Simulation summary

Crystal, Space group, System, Theory, Remark, Result, lab value
Ba2ScAgO4, P4/mmm, -, HSE06, -, computed width of the largest electronic gap close to EF 3.179 eV; computed HOMO-LUMO energy gap ΔEHL 3.179 eV, -
orthorhombic CuTa2O6 (copper(II) tantalate), "Imm2, orthorhombic", "copper-site cobalt (Co_Cu), substitution level 1/4", r2SCAN+rVV10, -, computed width of the largest electronic gap close to EF 1.085 eV; computed HOMO-LUMO energy gap ΔEHL 0.344 eV, undoped CuTa2O6 (phase not stated): band gap = 2.4 eV
monoclinic Sb2AsS2, "C2/m, monoclinic", "antimony-site aluminum (Al_Sb) (3-fold site), substitution level 1/12", HISS+SOC, -, computed width of the largest electronic gap close to EF 0.912 eV; computed HOMO-LUMO energy gap ΔEHL 0.912 eV, -
monoclinic Pb4Cd3SnSe8, "Pm, monoclinic", "neutral cadmium vacancy (V_Cd) (site 1 of 3), 32-site supercell", HSE06, -, computed width of the largest electronic gap close to EF 0.559 eV; computed HOMO-LUMO energy gap ΔEHL 0.559 eV, -
orthorhombic RuAl2, "Fddd, orthorhombic", "aluminum-site lead (Pb_Al), substitution level 1/32", HSE06, -, computed width of the largest electronic gap close to EF 0.538 eV; computed HOMO-LUMO energy gap ΔEHL 0.000 eV, "undoped RuAl2 (Fddd): band gap = 0.3 eV (polycrystal, 95% dense, Arrhenius fit of resistivity above 500 K)"
rhombohedral VTe2H, "R3m, rhombohedral", -, TPSS, -, computed width of the largest electronic gap close to EF 0.662 eV; computed HOMO-LUMO energy gap ΔEHL 0.662 eV, -
rhombohedral Te4O9, "R-3, rhombohedral", "tellurium-site lead (Pb_Te) (6-fold site), substitution level 1/8", LDA, "doubtful: the moment doesn't fit the electron count, so bands are partly filled on this k-mesh", computed width of the largest electronic gap close to EF 1.835 eV; computed HOMO-LUMO energy gap ΔEHL 0.000 eV, -
tetragonal In6P5As, "P-4m2, tetragonal", "phosphorus-site antimony (Sb_P) (site 2 of 3), substitution level 1/10", PBEsol, -, computed width of the largest electronic gap close to EF 0.225 eV; computed HOMO-LUMO energy gap ΔEHL 0.225 eV, -
SiGe, P-6m2, -, B3PW91, -, computed width of the largest electronic gap close to EF 1.336 eV; computed HOMO-LUMO energy gap ΔEHL 1.336 eV, "Si0.5Ge0.5 (alloy, amorphous): optical gap = 1.45 eV (film, hydrogenated a-Si,Ge:H, about 50 at.% Ge, glow discharge, Tauc plot)"
orthorhombic Ga3AlNP3, "Pmm2, orthorhombic", -, LDA, -, computed width of the largest electronic gap close to EF 0.722 eV; computed HOMO-LUMO energy gap ΔEHL 0.722 eV, -
trigonal MgCdZnSe3, "P3m1, trigonal", "neutral magnesium vacancy (V_Mg), 54-site supercell", DD-r2SCANH, -, computed width of the largest electronic gap close to EF 1.655 eV; net spin magnetisation per cell 2 μB; max. atomic spin moment ms 0.440 μB, -
Na3InP2O8, C2/m, -, DD-RSH-CAM, -, computed width of the largest electronic gap close to EF 8.106 eV; computed HOMO-LUMO energy gap ΔEHL 8.106 eV, -